First-principles data

- Pt2S2SeTe in P3m1: PBE+D3(BJ) cell volume per atom 19.4 A^3/atom
- SnSiGeN4 in Pm: PET-MAD-S 1.6 (machine-learned potential) cell volume per atom 12.9 A^3/atom
- Sn3PtSe4S4 in C2/m: PET-OMat-S (machine-learned potential) cell volume per atom 25.4 A^3/atom
- Co3NiSi4 in P21: PBE cell volume per atom 11.0 A^3/atom
- α-mercurous molybdate: r²SCAN+rVV10 cell volume per atom 16.1 A^3/atom
- NaMgF3 in Pnma: r2SCAN cell volume per atom 11.0 A^3/atom; vs experimental value: volume = 11.18 Å³/atom (293 K, diffraction)
- wakefieldite (yttrium orthovanadate): PET-OMat-S+D3(BJ) (machine-learned potential) cell volume per atom 13.5 A^3/atom; vs experimental value: volume = 13.28 Å³/atom (diffraction)
- niobium monocarbide in P63/mmc: MACE-MPA-0 (machine-learned potential) cell volume per atom 13.2 A^3/atom; vs experimental value: NbC (Fm-3m): volume = 11.16 Å³/atom (diffraction)